We ran optPBE-vdW on tetragonal Co1 In3 (P42/mnm) (+2.25% uniaxial deformation along [110], cell otherwise fixed) (remark: doubtful: the average over energy may be far from the value at the Fermi level itself, and can even change the other way) and found that its D(E) averaged from about 0.4 eV below to about 0.4 eV above EF is 0.483 states/eV per atom. We ran GGA-PBEsol on tetragonal ordered Hf0.25Zr0.25Ti0.5O2 (P422) and found that its theoretical band gap is 2.95 eV. When tetragonal Cd1 Mn2 Rh3 (P4/mmm) is calculated with PBEsol+DMFT, the largest long-lived d-shell local moment in the paramagnetic state is 3.769 Bohr magnetons and the highest instantaneous on-site magnetic moment of the d electrons is 3.906 Bohr magnetons. When tetragonal ordered CdS0.25Se0.5Te0.25 (P4/mmm) is calculated with GGA-PBEsol, the formation energy per atom is -0.41 eV per atom. When tetragonal Pt5 W1 (P4/mmm) (same cell size and shape as CrPt5) is calculated with WC, the D(E) averaged from about 0.2 eV below to about 0.2 eV above EF is 1.225 states/eV per atom. When orthorhombic Ag4 In3 Sb1 (Cmmm) is calculated with PET-OMat-S (machine-learned potential), the formation energy per atom is 0.09 eV per atom. We ran rVV10 on tetragonal Ge2 Np1 Rh2 (I4/mmm) and found that its formation energy per atom is -0.57 eV per atom. When trigonal C1 Cd3 N2 Ni9 (P-3m1) is calculated with GGA-PBEsol, the formation energy per atom is -0.12 eV per atom. When cubic Ca1 Ge2 O6 Pb1 (Fm-3m) is calculated with r²SCAN, the theoretical minimum direct energy gap is 1.033 eV. We ran MACE-MPA-0 (machine-learned potential) on tetragonal Cd5 La1 Sr4 (P4/mmm) and found that its atomic volume is 33.1 Å3/atom. When ZrMnIrSn (F-43m) (on the lattice of TiMnIrSn) is calculated with GGA-PBEsol, the net magnetization is 0.00 μB/atom. We ran rev-vdW-DF2 on a sheet of WMo2S6 (+4.5% biaxial strain in its plane) and found that its EA is 5.04 eV. We ran r²SCAN on trigonal Cl6 Hf2 Rb1 (P-31m) and found that its formation energy per atom is -1.80 eV per atom. When MgGaSiN3 (Cc) is calculated with HSE06+BSE, the refractive index at 589 nm including excitonic effects is 2.231. We ran PBEsol+U on monoclinic Br4 Cd1 V1 (C2/m) (uud spin arrangement) and found that its largest local spin magnetic moment μ_spin is 2.600 Bohr magnetons and its relative energy (FM start = 0) is 3.045 meV per V atom. We ran GGA-PBEsol on cubic Ge1 Re3 (Pm-3n) and found that its ρ_calc is 18.02 g/cm³, its ⟨dNN⟩ is 2.513 angstrom, its cell length a is 4.882 angstrom and its ⟨d⟩ from the Re site to its 14 NNs is 2.837 angstrom. When hexagonal ordered Mn2Ga0.5Al0.5N (P-6m2) is calculated with PET-OMat-S (machine-learned potential) (remark: without LO-TO splitting), the maximum zone-center phonon frequency (no LO-TO splitting) is 495 1/cm. When Fe3Pt4Cu (P4/mmm) is calculated with MVS, the D(E) averaged from about 0.2 eV below to about 0.2 eV above EF is 0.579 states/eV per atom, the spin polarisation in the vicinity of the Fermi level is -52.31 % and the largest local spin magnetic moment μ_spin is 3.232 Bohr magnetons. We ran HSE on Ta2Ir5RuGe4 (I4/mmm) (+2.4% biaxial strain in the (001) plane) and found that its D(E) averaged from about 0.4 eV below to about 0.4 eV above EF is 0.385 states/eV per atom and its average in-plane stress (tensile positive) is 9.343 GPa. When hexagonal Hg2 U1 (P6/mmm) (+3.6% biaxial strain parallel to (0001), zero out-of-plane strain) is calculated with MACE-MPA-0 (machine-learned potential), the minimum optical phonon frequency ω_min at the Γ point (imaginary modes negative) is 42.09 1/cm. When trigonal As4 Au2 Sr3 Zn2 (P-3m1) is calculated with r²SCAN, the atomic volume is 24.0 Å3/atom. We ran LDA on orthorhombic O4 Pt1 Zn2 (Cmmm) and found that its atomic volume is 11.1 Å3/atom. We ran mBJ on orthorhombic Mg1 N1 O1 Sc1 (Pbcm) and found that its me* is 0.84 mₑ. We ran TM on orthorhombic Al5 Au1 Mo1 Ta1 (Pmm2) (+1% biaxial strain parallel to (100), zero out-of-plane strain) and found that its D(E) averaged from about 0.2 eV below to about 0.2 eV above EF is 0.300 states/eV per atom. When monoclinic ordered Cu2CdGeSe0.5S0.5Te3 (Cm) (biaxial ε∥ = +3%, (001) plane) is calculated with N12, the atomic volume is 27.4 Å3/atom. We ran rev-vdW-DF2 on hexagonal Mo1 Te6 V2 (P-6m2) and found that its net magnetization is 0.19 μB/atom. We ran HSE06+D3 on monoclinic C2H6Zn (P21/c) (4 GPa) and found that its theoretical band gap is 5.18 eV. We ran r²SCAN on Sb2O3 (P63mc) (at 4 GPa) and found that its atomic volume is 13.3 Å3/atom. As measured, Sb2O3 (Fd-3m) at ambient pressure has a volume of 17.10 Å³/atom (diffraction). When rhombohedral C5 W2 Zr3 (R-3m) is calculated with r²SCAN, the atomic volume is 11.9 Å3/atom. When GaB4As3PSb (P1) (at 6 GPa) is calculated with mTASK, the direction-averaged hole mass mh (harmonic mean) is 0.199 mₑ. When Hf2MnNi3 (R-3m) is calculated with GGA-PBEsol, the atomic volume is 13.5 Å3/atom. We ran OFR2 on orthorhombic Ga1 Li2 Se4 Tl1 (Ama2) (remark: doubtful: it includes the strain energy of another functional's geometry) and found that its total energy with respect to the I-4-ordered phase is 31.08 meV atom⁻¹.